First-principles data

MgCdSi2P4 in I-4, no. 82, B_Si (site 1 of 2), 1 in every 8 substituted by DFT-HSE06 -> calculated max. energy gap near EF 1.896 eV, calculated occupied-unoccupied gap 0.000 eV
MgTa2O6 in P42/mnm, Ru substituting for Ta, 1 in 8 by GW (G₀W₀@r²SCAN) -> calculated max. energy gap near EF 2.489 eV, calculated occupied-unoccupied gap 2.489 eV [expt.: MgTa2O6 (P42/mnm): optical gap 4.28 eV (at an unstated temperature, from the absorption edge in transmission, on a single crystal)]
(010)-oriented TiMo3 surface in P2_1/m, no. 11, d_slab = 6.6 Å by DFT-r2SCAN -> specific surface energy 2.84 J/m²
vanadium monosulfide (VS) in P-6m2, no. 187, In_V, 1 in every 18 substituted by DFT (LDA) (remark: doubtful: it includes the strain energy of another functional's geometry) -> energy of substitution 4.84 eV